DFT results

At the r²SCAN level, In5As4Sb in R3m (-1.5% uniaxial strain along [11-20]) shows a lattice parameter c of 53.88 Å, a D_calc of 5.580 g cm⁻³, an average nearest-neighbor distance of 2.657 Å, a d_min(In–first shell) of 2.634 Å, a maximum distance from In to its first-shell neighbors of 2.830 Å and an average transverse strain of 0.427 %.
In the lab, unstrained Cu2CdGeSe4 (stannite, I-42m) shows a = 5.749, c = 11.056 Å (300 K). In the lab, unstrained Cu2CdGeSe4 (α, stannite type, I-42m) shows a density of 5.45 g/cm³. According to r²SCAN, stannite Cu2CdGeSe4 in I-42m (-0.8% uniaxial strain along [100]) has a lattice parameter c of 11.12 Å, a D_calc of 5.655 g cm⁻³, an average nearest-neighbor distance of 2.438 Å, a d_min(Se–first shell) of 2.406 Å, a maximum distance from Se to its first-shell neighbors of 2.659 Å and an average transverse strain of 0.330 %.
At the r²SCAN level, GaCu2BTe4 in I-4 (-1% strain applied along the [100] axis) shows a lattice parameter c of 11.48 Å, a D_calc of 6.122 g cm⁻³, an average nearest-neighbor distance of 2.412 Å, a d_min(Ga–first shell) of 2.628 Å, a maximum distance from Ga to its first-shell neighbors of 2.629 Å and an average transverse strain of 0.332 %.
Experiment gives unstrained HO (P41212) a = 4.016, c = 7.855 Å (single crystal, 110 K, X-ray diffraction). Experiment gives unstrained HO (solid, P41212) a density of 1.6434 g/cm³ (268.7 K). According to HSE06+D3, solid hydrogen peroxide (HO) ((110) in-plane biaxial strain of +2.4%) has a lattice parameter c of 7.806 Å, a D_calc of 1.765 g cm⁻³, an average nearest-neighbor distance of 0.991 Å, a d_min(H–first shell) of 0.991 Å, a maximum distance from H to its first-shell neighbors of 0.991 Å and an out-of-plane strain ε_⊥ for the (110) orientation of -1.269 %.
At the r²SCAN level, Y3Au2Ga in P4/mmm (-0.75% uniaxial strain along [100]) shows a lattice parameter c of 10.86 Å, a D_calc of 8.821 g cm⁻³, an average nearest-neighbor distance of 3.089 Å, a d_min(Ga–first shell) of 3.094 Å, a maximum distance from Ga to its first-shell neighbors of 3.094 Å and an average transverse strain of 0.246 %.
According to r²SCAN, AlGaO2 in R-3m (-1.2% strain applied along the [1-100] axis) has a lattice parameter c of 18.20 Å, a D_calc of 5.232 g cm⁻³, an average nearest-neighbor distance of 1.920 Å, a d_min(Al–first shell) of 1.877 Å, a maximum distance from Al to its first-shell neighbors of 1.891 Å and an average transverse strain of 0.187 %.
According to r²SCAN, GaAlN2 in P4/mmm (-2% biaxial strain in the (100) plane) has a lattice parameter c of 4.057 Å, a D_calc of 6.045 g cm⁻³, an average nearest-neighbor distance of 2.028 Å, a d_min(N–first shell) of 2.028 Å, a maximum distance from N to its first-shell neighbors of 2.055 Å and an out-of-plane strain ε_⊥ for the (100) orientation of 0.782 %.
According to GGA-PBEsol, Zn3CdTe4 in R3m (+1.5% strain applied along the [11-20] axis) has a lattice parameter c of 42.80 Å, a D_calc of 5.747 g cm⁻³, an average nearest-neighbor distance of 2.647 Å, a d_min(Zn–first shell) of 2.622 Å, a maximum distance from Zn to its first-shell neighbors of 2.664 Å and an average transverse strain of -0.444 %.
At the r²SCAN level, YCoAl5 in P4/mmm (+2% uniaxial strain along [100]) shows a lattice parameter c of 6.808 Å, a D_calc of 3.879 g cm⁻³, an average nearest-neighbor distance of 2.609 Å, a d_min(Al–first shell) of 2.445 Å, a maximum distance from Al to its first-shell neighbors of 3.011 Å and an average transverse strain of -0.299 %.
According to r²SCAN, Tl2O6BrCl in R3m (remark: doubtful: two programs disagree under PBEsol) has a lattice parameter c of 16.34 Å.
At the r²SCAN level, Al3Ru4W in I4/mmm (-2.25% strain applied along the [100] axis) shows a lattice parameter c of 12.11 Å, a D_calc of 10.26 g cm⁻³, an average nearest-neighbor distance of 2.568 Å, a d_min(W–first shell) of 2.581 Å, a maximum distance from W to its first-shell neighbors of 2.628 Å and an average transverse strain of 0.648 %.
According to GGA-PBEsol, AuGe in P6_3/mmc (remark: doubtful) has a lattice parameter c of 5.541 Å.
At the r²SCAN level, HgZnS2 in Pmn2_1 (remark: doubtful) shows a lattice parameter c of 6.651 Å.
Experimentally, unstrained DyNaS2 (α-NaFeO2 type, R-3m) has a = 3.978, c = 19.92 Å (X-ray diffraction). At the GGA-PBEsol level, DyNaS2 in R-3m ((11-20) in-plane biaxial strain of +2%) (remark: doubtful) shows a lattice parameter c of 20.12 Å and an out-of-plane strain ε_⊥ for the (11-20) orientation of -0.954 %.
At the r²SCAN level, Yb6NbO12 in R-3 (remark: doubtful: two programs disagree under PBEsol) shows a lattice parameter c of 9.180 Å and an average nearest-neighbor distance at the 7-coordinate Yb site of 2.289 Å.
Experimentally, unstrained Gd2O3 (body-centred cubic, Ia-3) has a density of 7.407 g/cm³ (288 K). According to GGA-PBEsol, A-gadolinium oxide ((10-10) in-plane biaxial strain of -3.6%) has a lattice parameter c of 5.624 Å, a D_calc of 8.911 g cm⁻³, an average nearest-neighbor distance of 2.278 Å, a d_min(O–first shell) of 2.233 Å, a maximum distance from O to its first-shell neighbors of 2.762 Å and an out-of-plane strain ε_⊥ for the (10-10) orientation of 5.032 %.
As measured, unstrained PbSe2 (I4/mcm) has a = 6.427, c = 7.703 Å (powder X-ray diffraction). According to r²SCAN, lead diselenide (PbSe2) in I4/mcm (+0.75% strain applied along the [100] axis) has a lattice parameter c of 7.799 Å, a D_calc of 7.401 g cm⁻³, an average nearest-neighbor distance of 2.649 Å, a d_min(Se–first shell) of 2.378 Å, a maximum distance from Se to its first-shell neighbors of 2.378 Å and an average transverse strain of -0.320 %.
In experiments on unstrained YKS2 (NaFeO2 type, R-3m), a = 4.022, c = 21.856 Å. According to r²SCAN, YKS2 in R-3m ((11-20) in-plane biaxial strain of -1%) has a lattice parameter c of 21.73 Å, a D_calc of 3.127 g cm⁻³, an average nearest-neighbor distance of 2.847 Å, a d_min(K–first shell) of 3.147 Å, a maximum distance from K to its first-shell neighbors of 3.172 Å and an out-of-plane strain ε_⊥ for the (11-20) orientation of 0.538 %.
Experiment gives unstrained RbCeS2 (R-3m) a = 4.246, c = 22.8 Å (Guinier powder diffraction). At the GGA-PBEsol level, RbCeS2 in R-3m (+1.2% uniaxial strain along [1-100]) shows a lattice parameter c of 22.61 Å, a D_calc of 4.199 g cm⁻³, an average nearest-neighbor distance of 2.957 Å, a d_min(Rb–first shell) of 3.326 Å, a maximum distance from Rb to its first-shell neighbors of 3.333 Å and an average transverse strain of -0.273 %.
At the HSE level, rubidium cadmium chloride (RbCdCl3) in P6_3/mmc ((10-10) in-plane biaxial strain of -0.75%) shows a lattice parameter c of 6.512 Å, a D_calc of 3.376 g cm⁻³, an average nearest-neighbor distance of 2.832 Å, a d_min(Cl–first shell) of 2.633 Å, a maximum distance from Cl to its first-shell neighbors of 2.638 Å and an out-of-plane strain ε_⊥ for the (10-10) orientation of 0.465 %.
Experiment gives unstrained CdSe (cadmoselite, wurtzite type, P63mc) a density of 5.66 g/cm³ (X-ray density). Experiment gives unstrained CdSe (wurtzite, P63mc) a = 4.3, c = 7.002 Å. According to HSE, wurtzite cadmium selenide ((10-10) in-plane biaxial strain of -1%) has a lattice parameter c of 7.017 Å, a D_calc of 5.531 g cm⁻³, an average nearest-neighbor distance of 2.651 Å, a d_min(Cd–first shell) of 2.651 Å, a maximum distance from Cd to its first-shell neighbors of 2.656 Å and an out-of-plane strain ε_⊥ for the (10-10) orientation of 1.058 %.
According to r2SCAN+D3(BJ), ZrSb2O6F2 in P-3m1 (remark: doubtful) has a lattice parameter c of 5.084 Å.
According to r²SCAN, Al2Ag3Au3 in P-62m (remark: doubtful: two programs disagree under PBEsol) has a lattice parameter c of 2.892 Å.
According to HSE, KIF2 in P6_3/mmc ((10-10) in-plane biaxial strain of +3%) has a lattice parameter c of 12.99 Å, a D_calc of 3.067 g cm⁻³, an average nearest-neighbor distance of 2.272 Å, a d_min(K–first shell) of 2.755 Å, a maximum distance from K to its first-shell neighbors of 2.825 Å and an out-of-plane strain ε_⊥ for the (10-10) orientation of -2.605 %.